- CsGaSe3 [P21/c], (010) surface, 6.4 Å film: PBEsol electron affinity 2.33 eV
- frohbergite (iron ditelluride), (001) surface plane, 11.5-Å-thick slab: PBEsol (remark: doubtful) surface energy 1.19 J/m2
- ordered BiSbS1.5Te1.5 [Cm], 2D sheet, 1-layer slab: PBEsol+D3(BJ) ionization potential 5.35 eV
- Ge2N2O(010) [Cmc2_1], 8.7-Å-thick slab: LDA ionization potential 6.75 eV
- Cd2SSe [R3m]: mBJ computed widest gap near the Fermi level 2.003 eV, computed gap between filled and empty levels 2.003 eV
- ordered In0.75Al0.25P0.25Sb0.75 [Amm2]: MS2 (remark: doubtful: the gap is so narrow that the bands may be crossed or inverted) computed band gap 0.07 eV
- ZrTeSe, sheet: PBEsol mean distance to the nearest neighbour 2.744 Å, height between the outermost atoms 3.747 Å, lattice constant a 3.775 Å, lattice constant b 6.614 Å, mean distance from Se to its 3 nearest neighbours 2.676 Å, mean distance from Te to its 3 nearest neighbours 2.884 Å
- ordered Al0.1In0.1Ga0.8Sb [Pm]: PBEsol density 5.433 g/cm³, mean distance to the nearest neighbour 2.652 Å, lattice constant a 7.535 Å, lattice constant b 4.379 Å, lattice constant c 17.93 Å, β of the conventional cell 97.84 °
- titanium monosilicide(010) [Cmmm], 16.5-Å-thick slab: PBEsol work function 3.66 eV
- palladium(001) [Fm-3m], 11.7-Å-thick slab: r2SCAN work function 5.11 eV [measured: Pd (Fm-3m): work function = 5.22 eV (polycrystal, photoelectric effect)]
- Cd3Zn2S3Se2 [R3m], (11-20) surface, 6.1 Å film: r²SCAN+D3(BJ) ionization potential 6.04 eV
- Mg3MnO4 [C2/m], substitutional Ni impurity at the Mn site (NiMn), 1 of 6 replaced: PBEsol lattice constant a 9.995 Å, lattice constant b 2.995 Å, lattice constant c 5.216 Å, mean distance from the doped site to its 6 nearest neighbours 2.129 Å, change in volume per atom -0.808 %
- WTiO4 [P-421m], neutral W vacancy, 24-atom cell, from the pure elements: PBEsol formation energy 1.22 eV
- RuGeS [Pmn2_1], substitutional Sn impurity at the Ge site (SnGe), 1 of 8 replaced: PBEsol computed widest gap near the Fermi level 0.583 eV, computed gap between filled and empty levels 0.583 eV
- PbSiGe2 [P3m1], (11-20) surface, 10.4 Å film: PBEsol surface energy 0.67 J/m2
- gamma-CuTi-type TiAg: PET-OMAD-S (machine-learned potential) volume 16.5 Å³/atom [measured: TiAg (P4/mmm): volume = 17.17 Å³/atom (diffraction)]